First-principles data

| Compound | Space group | System | Functional | Remark | Volume [Å^3/atom] | lab value |
|---|---|---|---|---|---|---|
| monoclinic Sr8Te3SeH8 | #12 | - | DFT (PBEsol) | - | 21.2 | - |
| monoclinic C5H5NO3S | #14 | - | r2SCAN+rVV10 | - | 9.4 | volume = 10.26 Å³/atom (298 K, diffraction) |
| tetragonal calcium iron boride CaFe2B2 | #139 | - | DFT (PBEsol) | - | 12.6 | - |
| Ir2Sb3N | P21 | - | DFT (PBEsol) | - | 20.5 | - |
| NbSbO5 | P4/nmm | - | r2SCAN meta-GGA | - | 14.2 | - |
| tetragonal titanium vanadium silicide TiVSi | #129 | - | DFT (PBEsol) | - | 14.2 | - |
| Mg2SiO4 | P-3m1 | -2.4% biaxial strain in the (0001) plane | r2SCAN meta-GGA | - | 10.0 | unstrained Mg2SiO4 (Pnma): volume = 10.37 Å³/atom (diffraction) |
| DyCuOSe | P4/nmm | - | DFT (PBEsol) | - | 15.9 | - |
| tetragonal intermetallic CrPt2Ag | #123 | - | HSE06 hybrid DFT | - | 15.4 | - |
| tetragonal barium niobium oxide Ba2Nb5O9 | #123 | - | PET-OMat-S (machine-learned potential) | - | 13.9 | volume = 13.29 Å³/atom (diffraction) |
| monoclinic intermetallic Co2Cu4Al | #12 | under biaxial strain of -1% in the (001) plane | EAM (force field) | doubtful: it relaxed to a cell whose proportions differ from the given one's by over 8% | 12.1 | - |
| orthorhombic lead zirconium oxide PbZrO3 | #38 | +1.5% [001] uniaxial strain | CHGNet 0.3.0+D3(BJ) (machine-learned potential) | - | 15.1 | unstrained PbZrO3 (Amm2): volume = 14.36 Å³/atom (diffraction) |
| rhombohedral magnesium rhodium oxide Mg3RhO6 | #148 | - | DFT (PBEsol) | - | 10.6 | - |
| trigonal barium yttrium selenide BaY2Se3 | #164 | P3m1-ordered, unlike-pair fraction 33% | DFT (PBEsol) | - | 26.2 | - |
| monoclinic PbZr4SiN2 | #10 | - | r2SCAN meta-GGA | - | 17.0 | - |
| monoclinic copper germanide Cu5Ge | #12 | under biaxial strain of -3.6% in the (100) plane | DFT (PBEsol) | - | 11.6 | - |
| trigonal Mg3Se2Te | #156 | - | DFT-LDA | - | 28.0 | - |
| SrLa2SnO6 | R3 | R3 order with 40% unlike pairs | SevenNet-l3i5 (machine-learned potential) | doubtful: a label or description may not fit the structure that was computed | 16.1 | - |
| trigonal lutetium titanium tin nitride Lu3TiSn2N2 | #156 | - | r2SCAN+SOC | - | 17.7 | - |
| tetragonal intermetallic FeGaAl | #107 | at p = 6 GPa | r2SCAN+rVV10 | - | 12.0 | - |
| TaPtS3Se | P3m1 | - | r2SCAN+rVV10 | - | 20.1 | - |
| monoclinic SnZnCs2TeSe3 | #8 | - | r2SCAN meta-GGA | - | 34.5 | - |
| monoclinic V2Mn2Se3S3 | #6 | - | r2SCAN meta-GGA | - | 19.3 | - |
| hexagonal neptunium bromide NpBr3 | #176 | under biaxial strain of +2.4% in the (0001) plane | HSE06 hybrid DFT | - | 31.2 | unstrained NpBr3 (P63/m): volume = 29.73 Å³/atom (diffraction) |
| monoclinic intermetallic Co4PtNi3 | #12 | - | MACE-MPA-0 (machine-learned potential) | - | 11.7 | - |
| TiCu3Al2 | P63/mmc | - | r2SCAN meta-GGA | - | 13.5 | - |
| orthorhombic barium titanium ruthenium oxide Ba4TiRuO8 | #65 | - | DFT (PBEsol) | - | 14.9 | - |
| monoclinic thallium indium selenide TlInSe | #12 | - | PET-MAD-S 1.6 (machine-learned potential) | - | 30.0 | - |
| orthorhombic ordered Ge2.5Si0.5C2 | #44 | - | DFT (PBEsol) | - | 13.7 | - |
| trigonal cobalt aluminum silicide Co2AlSi2 | #164 | under biaxial strain of -1% in the (0001) plane | r2SCAN meta-GGA | - | 11.8 | - |
| cubic nickel zinc arsenide NiZnAs | #216 | - | DFT (PBEsol) | - | 14.7 | - |
| orthorhombic intermetallic Nb2CoNi3 | #65 | - | DFT (PBEsol) | - | 12.5 | - |